Mn4FeAl5 (space group P4/mmm) was studied in r2SCAN, where its calculated energy gap equals 0.00 eV. Within r2SCAN+rVV10, CaY2Te3 (space group P-3m1) is found to have a crystallographic density D_x of 5.58 g/cm3, an energy relative to competing phases of 19 meV atom⁻¹, an atomization energy per atom of 4.74 eV atom⁻¹ and a DOS at E_F of 0.39 per eV per atom. A (10-12) slab of Mg2ZrIr3 (space group P-3m1) was studied in r2SCAN, where its γ_surf equals 2.11 J m⁻². Experimentally, Sr2GaSbO6 (I4/m) has a band gap of 3.83 eV (B-site ordered tetragonal double perovskite, powder, 300 K, diffuse reflectance). Within G0W0@r2SCAN, Sr2GaSbO6 (space group I4/m) is found to have a calculated electronic energy gap E_g in the G0W0 approximation of 3.96 eV. Within r2SCAN, the (0001) surface of RbYSe2 (space group R-3m) (slab: large) is found to have an O adsorption energy (r2SCAN) of 1.364 eV. Within r2SCAN, a (112) slab of SrZn4Ge3 (space group P4/mmm) is found to have a γ_surf of 0.75 J m⁻². Within DD-r2SCANH with spin-orbit coupling, Zn3InGaO6 (space group R3m) is found to have a difference between the lowest direct and fundamental band gaps (E_dir − E_g) in DD-r2SCANH of 0.00 eV. Within HSE06, beta-K2SO4-type Tl2SeO4 is found to have a calculated energy gap of 4.47 eV. Within r2SCAN, a (11-23) slab of Mn3Fe2 (space group R-3m) is found to have a work function φ of 3.73 eV. Within r2SCAN, Sc3SiTe2 (space group C2/m) is found to have a net magnetization of 0.00 Bohr magnetons per atom. Co2FeAl (space group Fm-3m) was studied in r2SCAN, where its bulk modulus equals 205 GPa. Within r2SCAN+U, LaMn3Fe4O12 (space group Im-3) is found to have a calculated direct band gap of 2.14 eV. Ti5Sn3 (space group P63/mcm) was studied in RPBE (remark: −1.77 eV on another face), where its OH adsorption energy (RPBE) equals -1.98 eV. Within r2SCAN, Hg16Cd15AuO16Se16 (space group P1) is found to have a crystallographic density D_x of 8.00 g/cm3, an energy relative to competing phases of 155 meV atom⁻¹ and an atomization energy per atom of 2.35 eV atom⁻¹. MgPdF6 (space group R-3) was studied in r2SCAN, where its formation enthalpy equals -2.36 eV atom⁻¹. Zn2ScSbO6 (space group R3) was studied in HSE06, where its calculated direct band gap equals 4.50 eV and its calculated band gap in the presence of spin-orbit coupling equals 4.49 eV. K6CdTe4 (space group P63mc) was studied in r2SCAN, where its formation enthalpy equals -1.17 eV atom⁻¹. A (22-1) slab of BiSb15Br48 (space group Cm) was studied in r2SCAN+rVV10, where its γ_surf equals 0.18 J m⁻². A (210) slab of Ta4MoAs4 (space group I4/m) was studied in PBEsol, where its work function φ equals 3.93 eV. Within r2SCANh, Y27PN26 (space group Fm-3m) is found to have a formation enthalpy of -1.93 eV atom⁻¹. Within r2SCAN, LaIr2B2 (space group Fddd) is found to have a net magnetization of 0.00 Bohr magnetons per atom. FeCoB (space group Fmmm) was studied in r2SCAN, where its elongation of the equilibrium crystal habit equals 1.044, its Wulff shape flatness equals 1.03, its surface energy weighted by Wulff facet area fractions equals 2.63 J m⁻², its formation energy E_f of 5 nm NPs equals -0.031 eV atom⁻¹ and its equilibrium crystal shape (ECS) sphericity Ψ equals 0.96. Experimentally, Mn3Si (Heusler type, Fm-3m) has an ordered moment of 0.2 μB (for Mn, Mn II site, approximate). Mn3Si (space group P63/mmc) was studied in r2SCAN, where its maximum magnetic moment on an individual atom equals 3.36 μB, its μ_0M equals 0.55 T, its absolute value of the spin polarization at E_F equals 21 % and its min(E_non-FM) − E_FM equals -83 meV per magnetic atom. Within r2SCAN, a (131) slab of Sc5Si6 (space group Cmmm) is found to have a γ_surf of 1.17 J m⁻². Within r2SCAN, La5N4F (space group Immm) is found to have a net magnetization of 0.00 Bohr magnetons per atom. Tl-2234 (Tl2Ba2Ca3Cu4O12) was studied in r2SCAN+rVV10, where its net magnetization equals 0.00 Bohr magnetons per atom. The (01-12) surface of FePdF6 (space group R-3) was studied in r2SCAN+U, where its γ_surf equals 0.51 J m⁻². Within r2SCAN, Mn2Fe3Ga3 (space group Cm) is found to have a crystallographic density D_x of 7.68 g/cm3, an energy relative to competing phases of 75 meV atom⁻¹, an atomization energy per atom of 3.73 eV atom⁻¹ and a DOS at E_F of 0.51 per eV per atom. NaErS2 (space group I41/amd) was studied in r2SCAN+rVV10 (remark: 4f moments left out), where its net magnetization equals 0.00 Bohr magnetons per atom. HfGeSe (space group P4/nmm) was studied in PBEsol, where its calculated energy gap equals 0.00 eV. Tl2CdTe2 (space group C2/c) (nonmagnetic calculation) was studied in r2SCAN, where its calculated energy gap equals 1.25 eV. Within r2SCAN+rVV10, SrNi2P2 (space group I4/mmm) is found to have a crystallographic density D_x of 5.36 g/cm3, an atomization energy per atom of 4.65 eV atom⁻¹ and a DOS at E_F of 0.585 per eV per atom.